First-principles data

According to PBE, Ti<sub>3</sub>AlGe (Pm-3m, no. 221) has a formation energy from the elements of 0.26 eV atom⁻¹. According to revPBE, Al<sub>2</sub>BAs<sub>3</sub> (I-4m2, no. 119) has a computed electronic band gap of 0.84 eV. At the LDA level, hcp rhenium (remark: without LO-TO splitting) shows a maximum zone-center phonon frequency (no LO-TO splitting) of 119 cm⁻¹. At the PBEsol level, AlBN2 (P-4m2) (+2% biaxial strain in the (110) plane) shows an ε<sub>⊥</sub> (normal to the (110) plane) of -1.929 %. According to WC, Pt (platinum) (Fm-3m, no. 225) (P = 20 GPa) has an average DOS within approximately ±0.2 eV of the Fermi level of 1.643 states/eV per atom, a mean Fermi velocity ⟨v<sub>F</sub>⟩ of 4.664 10⁵ m/s, a direction-averaged Drude plasma frequency of 9.368 eV and a directionally averaged resistivity–mean free path product of 3.319 10⁻¹⁶ Ω m². Measurements on Pt (Fm-3m) at ambient pressure find a plasma energy of 5.15 eV (Drude fit by eye to infrared optical constants). According to PBEsol, HfTaNb2N4 (P-6m2) has a room-temperature resistivity of 24.5 μΩ-cm. According to PBEsol, B1 strontium sulfide (biaxially strained by +4.5% in the (111) plane) has an E<sub>strained</sub> − E<sub>unstrained</sub> of 29.11 meV per atom and an average of the two in-plane principal stresses (tension taken as positive) of 3.729 GPa. At the PBEsol level, LaScP2 (P4/mmm) shows a speed of sound (longitudinal, polycrystalline) of 5.792 km s⁻¹, a transverse elastic wave velocity in the polycrystal of 3.371 km s⁻¹ and an elastic-constant Debye temperature T<sub>D</sub> of 392.9 K. At the vdW-DF-C09 level, TaNbC2 (P-6m2) shows a formation energy from the elements of -0.28 eV atom⁻¹. At the PBE0@PBE level, BeZnS<sub>2</sub> (P3m1, no. 156) (uniaxial strain ε = +2% along [0001]) shows a computed lowest direct bandgap of 4.992 eV. At the PBEsol level, tetragonal silver gallium sulfide shows an average nearest-neighbour interatomic distance of 2.340 angstrom and a lattice parameter a of 5.650 angstrom. In the lab, AgGaS2 (I-42d) shows a = 5.757 Å. According to PBE+D3(BJ), B1 lithium chloride has a G<sub>VRH</sub> of 28.18 GPa, a VRH-averaged elastic modulus E of 67.59 GPa, a single-crystal elastic constant C11 of 73.82 GPa, a single-crystal elastic constant C12 of 19.28 GPa and a single-crystal elastic constant C44 of 28.80 GPa. Measurements on it find a shear modulus of 19.23 GPa (rock salt, 295 K, Hill average of single-crystal constants, ultrasonic pulse), a Young's modulus of 47.97 GPa (NaCl structure, polycrystal, 298 K, Voigt-Reuss-Hill average of single-crystal constants, from single-crystal elastic constants), a C11 of 49.3 GPa (at room temperature, on a single crystal), a C12 of 23.1 GPa (single crystal, 295 K) and a C44 of 24.95 GPa (single crystal, 300 K). According to PBE, ZnTe (zinc telluride) (F-43m, no. 216) has a volume of 29.5 Å³/atom. As measured, it has a volume of 28.22 Å³/atom (diffraction). At the r2SCAN level, Hf3ZrN4 (P-6m2) shows a B<sub>0</sub> of 272 GPa. According to PBEsol, WIr2Ag (P4/mmm) has a volume of 15.1 Å³/atom. According to PBEsol, Zr2RuC (P63/mmc) has an average DOS within approximately ±0.2 eV of the Fermi level of 0.677 states/eV per atom, a G<sub>VRH</sub> of 81.84 GPa, a VRH-averaged elastic modulus E of 214.6 GPa, a single-crystal elastic constant C11 of 306.7 GPa, a single-crystal elastic constant C12 of 102.0 GPa and a single-crystal elastic constant C13 of 135.5 GPa.